crystal; symmetry; case; method; remark; result; experimental value
Hf4NbN5; #87; neutral missing N atom (v_{N}); r2SCAN meta-GGA; -; change of the net moment by a vacancy 0.00 μB; -
Ir3B2; Fdd2; -; DFT (PBEsol); -; bulk modulus 304 GPa; -
Sr2AuGe2; C2/m; interstitial O; r2SCAN meta-GGA; -; "binding energy of one added O atom 3.63 eV; volume that one added O atom takes up 2.1 Å³; change of the cell's net moment with one O atom added 0.00 μB"; -
Ba2Y2O5; #12; interstitial Fe (Fe_{i}); the study of a defect (r²SCAN, against HSE06's band edges); -; "defect's formation energy in mid-gap, under the growth that favours it 1.81 eV; interstitial's formation energy in mid-gap, from its element 1.81 eV"; -
CaPbBi4Nb4O18; #8; -; HSE06 hybrid DFT; -; calculated band gap 3.5 eV; -
HfIrZn; #62; elements: metals; r2SCAN meta-GGA; -; energy of the cheapest swap of two unlike atoms 1.40 eV; -
ordered Sr0.75Ca0.25TiO3; #5; -; r2SCAN meta-GGA; -; formation energy -3.4 eV/atom; -
Lu2MgNi9; #160; -; r2SCAN meta-GGA; -; magnetic moment 0.2 μB/atom; -
Ru4Al3B2; #123; (100) face; r2SCAN meta-GGA; -; adsorption energy of whole H2O in r2SCAN -0.77 eV; -
W2Mo3; I4/mmm; (112) surface; r2SCAN meta-GGA; -; surface energy 3.5 J/m2; -
ordered Hf0.25Zr0.75; #191; (11-20) face; r2SCAN meta-GGA; -; surface energy 1.9 J/m2; -
Au9Ge2O8(NO3); #1; -; TASK; -; calculated excess of the least direct gap over the band gap in TASK 0.00 eV; -
Fe3NiN; Pm-3m; -; r²SCAN+rVV10; -; magnetic moment 1.8 μB/atom; saturation moment per atom 1.44 μB
lithium titanosilicate; #129; -; a search for hops corrected in HSE06 (with a learned potential, which alone relaxed some or all structures); here with no correction for the supercell's size; migration barrier for interstitial H in all three directions, by HSE06 0.685 eV; -
SrPH; #62; -; HSE06 hybrid DFT; -; formation energy -0.8 eV/atom; -
Ac3VN5; #140; -; r2SCAN meta-GGA; -; bulk modulus 122 GPa; -
Mg2ZrO4; #55; -; HSE06 hybrid DFT; -; calculated band gap 5.5 eV; -
zircon-type dysprosium orthovanadate; -; -; r²SCAN+rVV10; -; volume 13 Å³/atom; volume 13.34 Å³/atom (diffraction)
Ca4Hf4O11; #6; -; r2SCAN meta-GGA; -; volume 13 Å³/atom; -
Fe3AlGe; #166; -; r2SCAN meta-GGA; -; "density 6.48 g/cm³; energy above competing phases 86 meV/atom; cohesive energy 4.36 eV/atom; states at Fermi level 0.30 per eV per atom"; -
MgNi5As2; #71; -; r2SCAN meta-GGA; -; bulk modulus 148 GPa; -
Zr13Zn2; #2; (10-1) face; r2SCAN meta-GGA; -; surface energy 1.8 J/m2; -
ordered SiTe0.75Se0.25; #13; -; r²SCAN+rVV10; -; formation energy 0.2 eV/atom; -
LiMnHfSe4; #74; -; r2SCAN meta-GGA; -; "density 5.68 g/cm³; energy above competing phases 33 meV/atom; cohesive energy 4.27 eV/atom"; -
Bi16Sc15ZrS48; #146; (001) face; r2SCAN meta-GGA; -; surface energy 0.5 J/m2; -
sodalite-type Ca4Al6O12Te; -; (111) face; r2SCAN meta-GGA; may be polar; surface energy 1.4 J/m2; -
Ca2Rh3Sb; R-3m; -; DFT (PBEsol); -; "shear modulus 53 GPa; Young's modulus 138 GPa"; -
K2SrCdSb2; #26; -; r²SCAN+rVV10; -; bulk modulus 27 GPa; -
Ni5ZrO4(BO3)2; #26; -; r²SCAN+U+rVV10; -; volume 10 Å³/atom; -
Sr2LaBiO6; #14; -; HSE06 hybrid DFT; -; calculated band gap 3.5 eV; -
Ag3SnTe3; #148; -; r²SCAN+rVV10; -; "density 7.27 g/cm³; energy above competing phases 45 meV/atom; cohesive energy 3.04 eV/atom; states at Fermi level 0.25 per eV per atom"; -
LaMg2Cu9; P63/mmc; (10-11) surface; r2SCAN meta-GGA; -; surface energy 1.4 J/m2; -